C6H5NO3 (P21/m), P = 2 GPa by r2SCAN+D3(BJ)-ATM => computed minimum direct band gap 2.925 eV
Rb3TaSeTe3 (R3m) by DD-PBE0 => computed minimum direct band gap 2.686 eV
Al2NP (R3m), -0.8% biaxial strain in the (10-10) plane by HSE06+D3(BJ) => computed minimum direct band gap 0.310 eV
SrAuSeF (P4/nmm) by DFT-PBEsol => computed minimum direct band gap 0.253 eV
Cd2ZnSe2Te (P3m1) by DFT-HSE06 => computed minimum direct band gap 1.474 eV, hole eff. mass (directional harmonic avg.) 0.265 m₀, median energy of optical transitions 5.655 eV
Sr3MoO6 (P21/c), P = 6 GPa by DFT-HSE06 => computed minimum direct band gap 3.972 eV
Ba3Bi2As4 (C2/c) by DFT-HSE06 => computed minimum direct band gap 1.210 eV
ordered In0.25Al0.75Sb0.25As0.75 (P3m1) by WC => computed minimum direct band gap 0.404 eV
demicheleite-(Br) (BiSBr), ε_biax = +3.6% in the (010) plane by HSE06@PBE => computed minimum direct band gap 2.888 eV; vs measured: BiSBr (Pnma): smallest direct gap = 2.03 eV (film, photothermal deflection spectroscopy)
LaF3 (P63/mmc) by revM06 => computed minimum direct band gap 11.96 eV; vs measured: LaF3 (P-3c1): optical gap = 10.1 eV (295 K, synchrotron VUV absorption edge)
Be2Cd3SSe4 (I-4m2), (001) in-plane biaxial strain of +3%, no out-of-plane cell relaxation by GW (G0W0@PBEsol) => computed minimum direct band gap 1.741 eV
In4Al3P5As2 (R3m), +2% uniaxial strain along [11-20] by DFT-HSE06 => computed minimum direct band gap 1.639 eV, ΔE vs. the undeformed cell 3.063 meV per atom, axial stress under uniaxial loading (tensile positive) 2.038 GPa